compound	space group	case	functional	remark	result	experiment
orthorhombic Ti2MoAlN2 (titanium molybdenum aluminum nitride)	#44	at a pressure of 8 GPa	LDA	-	electronic DOS in a window of about ±0.2 eV centered on the Fermi energy 0.623 states/eV per atom	-
BaMgAl3	I-4m2	on the lattice of BaMgGa3	PBEsol	-	basal-plane ρ_e-ph at room temperature 16.28 uOhm cm; phonon-limited electrical resistivity ρ_c at room temperature 28.57 uOhm cm; electron-phonon mass enhancement parameter λ 0.267; electron mean free path λ (300 K) 11.46 nm	-
cubic Cs2NaZnF6 (cesium sodium zinc fluoride)	#225	-	PBEsol	-	lowest zone-center optical phonon frequency (negative if imaginary) 76.04 cm⁻¹	-
K2RbBiF6	R3	-	vdW-DF-cx	-	effective mass of electrons 1.60 m_0	-
monoclinic NbP2 (niobium phosphide)	#12	under biaxial strain of +1% in the (001) plane	r²SCAN+D3(BJ)	-	E(ε) − E(0) 3.193 meV/atom; ⟨σ_∥⟩ (tension positive) 3.178 GPa	-
orthorhombic ordered Si0.5Ge0.25Sn0.25	#42	+0.5% uniaxial deformation along [001]	HSE06	doubtful: the k-mesh, or the interpolation on it, may be too coarse	E(ε) − E(0) 0.197 meV/atom; applied uniaxial stress (σ > 0 for tension) 0.540 GPa	-
rhombohedral Ga2Al2PN3	#160	-	PET-MAD-S 1.6 (machine-learned potential)	-	Hill-averaged shear modulus G_H 80.78 GPa; Young's modulus E in the Hill approximation 207.5 GPa; C11 272.1 GPa; C12 103.6 GPa; C13 87.48 GPa; C33 346.0 GPa	-
trigonal ordered TiS1.5Te0.5	#156	-	r²SCAN+rVV10	-	cell volume per atom 21.6 Å³ per atom	-
monoclinic ordered Ga0.5Al1.5NP	#6	-	MACE-MPA-0 (machine-learned potential)	-	bulk modulus 112 GPa	-
cubic IrGaGe (iridium gallium germanide)	#216	-	LDA	-	electronic DOS in a window of about ±0.2 eV centered on the Fermi energy 0.555 states/eV per atom; average Fermi velocity 6.900 10⁵ m/s; Hill-averaged shear modulus G_H 18.33 GPa; Young's modulus E in the Hill approximation 52.95 GPa; C11 178.6 GPa; C12 148.0 GPa	-
Zr3W	Pm-3n	-	EAM (force field)	-	cell volume per atom 21.4 Å³ per atom	-
tetragonal intermetallic LaAu2ZnGa	#119	same cell size and shape as SrAu2ZnGa	r2SCAN	-	(ρλ)_c 19.85 10⁻¹⁶ Ω m²	-
monoclinic Gd4O4SeS	#12	-	PBEsol	-	bulk modulus 118 GPa	-
monoclinic ordered Sn0.5Si0.5HfO4	#10	same cell size and shape as SnGe2SiO8	LDA	-	calculated E_g 3.09 eV	-
monoclinic Cu2ZnGeSe2S2	#5	-	HSE06	-	Cu2ZnGeSe4–Cu2ZnGeS4 mixing energy (I-42m endmembers as reference) 4.428 meV/atom	-
rhombohedral In4Al3As2P5	#160	-	PBEsol	-	bulk modulus 71 GPa	-
GdTaO4	P2/c	-	CHGNet 0.3.0 (machine-learned potential)	without LO-TO splitting	highest Γ-point phonon frequency 771 cm⁻¹	-
monoclinic Pb3HgSn2S6 (lead mercury tin sulfide)	#12	-	HSE06	-	calculated minimum direct band gap 0.764 eV	-
TiWCN	I41md	-	PBEsol	-	electronic DOS in a window of about ±0.2 eV centered on the Fermi energy 0.480 states/eV per atom; Hill-averaged shear modulus G_H 175.8 GPa; Young's modulus E in the Hill approximation 447.7 GPa; C11 751.8 GPa; C12 139.9 GPa; C13 153.0 GPa	-
tetragonal Ag2Cu2TiTe4 (silver copper titanium telluride)	#121	-	r²SCAN+SOC	-	hole effective mass (harmonic mean over directions) 0.509 m_0	-
monoclinic NiB (nickel boride)	#11	-	PBEsol	-	electronic DOS in a window of about ±0.4 eV centered on the Fermi energy 0.311 states/eV per atom; maximum phonon frequency at Γ (simulation cell) 789.2 cm⁻¹	-
IrNiSn4	R-3m	-	r²SCAN+rVV10	-	electronic DOS in a window of about ±0.2 eV centered on the Fermi energy 0.349 states/eV per atom	-
monoclinic MgZn5CdSe7 (magnesium zinc cadmium selenide)	#8	-	r²SCAN+rVV10	-	calculated minimum direct band gap 1.827 eV	-
rhombohedral ordered In0.8Al0.2As0.2P0.8	#160	-	SOGGA	-	cell volume per atom 24.6 Å³ per atom	-
Hg2Cd3	C2/m	-	PBEsol	without LO-TO splitting	highest Γ-point phonon frequency 149 cm⁻¹	-
tetragonal intermetallic BaAgAl	#129	-	HSE06	-	cell volume per atom 30.3 Å³ per atom	-
γ'-MoC	-	at a pressure of 4 GPa	HISS	-	electronic DOS in a window of about ±0.2 eV centered on the Fermi energy 0.249 states/eV per atom	-
monoclinic RuO4 (ruthenium oxide)	#15	at a pressure of 6 GPa	rVV10	without LO-TO splitting	highest Γ-point phonon frequency 944 cm⁻¹	-
orthorhombic intermetallic TaNi5	#65	under biaxial strain of -2.25% in the (001) plane	r²SCAN+rVV10	-	electronic DOS in a window of about ±0.2 eV centered on the Fermi energy 0.765 states/eV per atom; E(ε) − E(0) 12.03 meV/atom; ⟨σ_∥⟩ (tension positive) -7.744 GPa	-
rhombohedral intermetallic LiCaRuGa3	#160	under biaxial strain of -1.5% in the (0001) plane	r2SCAN	-	lowest zone-center optical phonon frequency (negative if imaginary) 115.1 cm⁻¹	-
monoclinic CsInS2 (cesium indium sulfide)	#15	-	LDA	doubtful: it includes the strain energy of another functional's geometry	enthalpy of formation -1.00 eV per atom	-
hexagonal NaZnSb (sodium zinc antimonide)	#194	-	r2SCAN	-	lowest zone-center optical phonon frequency (negative if imaginary) 28.75 cm⁻¹; κ_l,avg (300 K) 1.522 W/m-K; lattice thermal conductivity κ_⊥ (normal to c) at room temperature 2.068 W/m-K; mean κ_lat of the monoisotopic crystal at room temperature 1.536 W/m-K	NaZnSb (P4/nmm): thermal conductivity = 1.5 W/(m K) (polycrystal, 100% dense, 295 K, less the electrons' part, total less Wiedemann-Franz part)